First-principles data

PBE gives Cu2 K1 Se2 [#139] (external pressure of 1.5 GPa) a cell volume per atom of 21 Å³ per atom. In experiments on Cu2 K1 Se2 (Fmmm) at ambient pressure, the volume is 21.91 Å³/atom (diffraction).